Computed values

[DFT (PBE)] tetragonal Nb2VRu in P4/mmm: magnetization M = 0.00 μB/atom
[r2SCAN+D4] tetragonal TeO2 (tellurium dioxide) in P-42_1m: magnetization M = 0.00 μB/atom
[r2SCAN, under hydrostatic pressure] rhombohedral Ba2PbHfO6 in R-3: B (hydrostatic compression) = 146 GPa
[Boltzmann equation in r2SCAN] marcasite iron(II) disulfide, temperature: 300, grain: 50: Tr(κL)/3 at 300 K from DFT (r2SCAN) and the Boltzmann transport equation = 58.49 W m-1 K-1, lattice contribution to the thermal conductivity κ_lat (300 K, 50 nm grains, r2SCAN) = 26.2 W m-1 K-1; vs expt.: FeS2 (Pa-3): thermal conductivity = 47.8 W/(m K) (single crystal, 295 K)
[r2SCAN+rVV10] orthorhombic K2Sr2OI4 in Ibam: formation energy per atom = -2.06 eV/atom
[hybrid DFT (HSE06)] cubic SrHg2GeF6 in Fm-3m: calculated lowest direct bandgap = 3.85 eV
[DFT (r2SCAN)] orthorhombic ScRhGe2 in Pbam: volume per atom = 16.4 Å³/atom
[DFT (r2SCAN)] cubic LiAgSb in F-43m: formation energy per atom = -0.30 eV/atom
[DFT (PBEsol)] orthorhombic SrCd4Al in Cmmm: mass per unit volume = 6.69 g/cm³, D(EF) = 0.32 per eV per atom
[DFT (PBEsol)] cubic Ca4PdCd3 in Im-3m, wavelength: 532, thickness: 10: CIE b* = -1, C* (CIE L*C*h) = 3, total solar absorptance of a smooth, flat surface = 32 %, T_vis (daylight, 10 nm thick film) = 47 %, width of the hyperbolic energy window = 0.00 eV, polarised reflectance contrast ΔR at 532 nm = 0 points
[r2SCAN, of the electrons alone, at long wavelengths] chalcopyrite CaGeN2: refractive index anisotropy (Δn) = 0.081, optical refractive index = 2.281
[DFT (r2SCAN)] Li2PtP in R3m: formation energy per atom = -0.81 eV/atom
[DFT (r2SCAN)] rhombohedral ScMg4 in R-3m: formation energy per atom = 0.01 eV/atom
[DFT (r2SCAN)] orthorhombic MgRuB in Fddd: volume per atom = 13.0 Å³/atom
[hybrid DFT (HSE06)] trigonal MgBe2N2 in P-3m1: calculated electronic band gap = 5.42 eV
[r2SCAN+rVV10] hexagonal LiCaSi in P-6m2: mass per unit volume = 1.99 g/cm³, cohesion energy = 3.27 eV/atom, D(EF) = 0.103 per eV per atom
[DFT (r2SCAN)] Rb2NbO3F in I4mm: magnetization M = 0.00 μB/atom
[r2SCAN+rVV10] cubic Cs2AuScI6 in Fm-3m: formation energy per atom = -1.24 eV/atom
[hybrid DFT (HSE06)] Ga4AlSbP4 in Cm: formation energy per atom = -0.47 eV/atom
[DFT (r2SCAN)] RhO2 in Pa-3: maximum local magnetic moment = 0.34 Bohr magnetons, spontaneous magnetization = 0.33 T, spin polarization ratio at the Fermi energy (absolute value) = 30 %, energy advantage of parallel spin alignment over the best alternative arrangement = 15.9 meV per magnetic atom
[r2SCAN+rVV10] monoclinic KP7 in P2_1/m: magnetization M = 0.00 μB/atom
[r2SCAN+rVV10] trigonal Cs3Sb2Br9 (cesium antimony bromide) in P-3m1: mass per unit volume = 4.41 g/cm³, cohesion energy = 2.87 eV/atom
[DFT (r2SCAN)] orthorhombic Th3Si4 in Immm: volume per atom = 22.6 Å³/atom
[DFT (r2SCAN)] rhombohedral Ba3Zn2As2O2 in R-3m: calculated electronic band gap = 0.48 eV
[DFT (r2SCAN)] rhombohedral Zr3TiN4 in R-3m: volume per atom = 11.4 Å³/atom
[r2SCAN+rVV10] LiSCN in Pnma: mean refractive index change per unit pressure = 29.41 10⁻³ per GPa, maximum stress-optic constant C = 38.11 per TPa, maximum acousto-optical figure of merit n⁶p²/(ρv³) for longitudinal sound waves = 35.1 10⁻¹⁵ s³/kg, Brillouin figure (n⁷p²/ρv)_max = 1726.4 10⁻⁹ m² s/kg
[r2SCAN+rVV10] CdInGaS4 in R3m: calculated EP at the smallest direct gap = 0.01 eV, calculated absorption onset relative to the band gap = 0.93 eV
[DFT (r2SCAN)] trigonal Sc3Be8P8 in P-3m1: mass per unit volume = 2.69 g/cm³, cohesion energy = 4.43 eV/atom, D(EF) = 0.229 per eV per atom
[DFT (r2SCAN)] cubic MgZr2Tl in Fm-3m: mass per unit volume = 7.72 g/cm³, energy relative to competing phases = 162 meV/atom, cohesion energy = 3.79 eV/atom, D(EF) = 0.92 per eV per atom
[r2SCAN+rVV10] zuktamrurite (iron diphosphide): volume per atom = 12.5 Å³/atom
[DFT (r2SCAN)] rhombohedral Ti2W4Tc in R-3m: mass per unit volume = 14.14 g/cm³, energy relative to competing phases = 22 meV/atom, cohesion energy = 6.99 eV/atom, D(EF) = 0.49 per eV per atom
[DFT (r2SCAN)] rhombohedral Cu2Th3P2O4 in R-3m: mass per unit volume = 8.84 g/cm³, cohesion energy = 6.63 eV/atom